DFT results

Formula	Space group	System	Functional	Remark	Highest-frequency Γ mode without LO–TO splitting [cm-1]	measured
LiBeAs	P4/nmm	-	PET-OMat-S (machine-learned potential)	without LO-TO splitting	553	-
MgCdZn2Te4	Cm	-	DFT-PBEsol	without LO-TO splitting	275	-
Cu2O	Pn-3m	-	MACE-MPA-0+D3(BJ) (machine-learned potential)	without LO-TO splitting	632	highest zone-centre phonon 605 cm⁻¹ (cuprite, single crystal, infrared reflectance with Kramers-Kronig transformation)
Pt2CuAl6	I4/mmm	+1.5% biaxial strain in the (001) plane	MACE-MPA-0 (machine-learned potential)	without LO-TO splitting	289	-
AgNa₃O₂	R3̄m	-	MACE-MPA-0 (machine-learned potential)	without LO-TO splitting	468	-
beta-TeO₃	-	under an applied pressure of 5 GPa	PET-MAD-S 1.6 (machine-learned potential)	without LO-TO splitting	858	-
Fe2Pt3Ni3	Pmmm	-	PET-OMat-S (machine-learned potential)	without LO-TO splitting	230	-
ordered W₀.₅Mo₀.₅S₂	P6̄m2	uniaxial ε_[0001] = +1.5%, ε⊥ = 0	PET-OMAD-S+D3(BJ) (machine-learned potential)	without LO-TO splitting	466	-